Calculated properties

r²SCAN gives AlO(OH) (Cmc21) a calculated band gap of 6.14 eV.

an optimally tuned hybrid with spin-orbit coupling gives paracostibite (CoSbS) a calculated band gap of 0.76 eV. When it is measured, the band gap is 0.69 eV (polycrystal, Arrhenius slope of the intrinsic resistivity above 700 K).

HSE06 predicts that orthorhombic GdBiCr₂O₆ (Pmc2₁) has a calculated band gap of 4.13 eV.

G0W0 with spin-orbit coupling gives trigonal Cs₂SnF₆ (P3̄m1) a calculated band gap of 10.36 eV.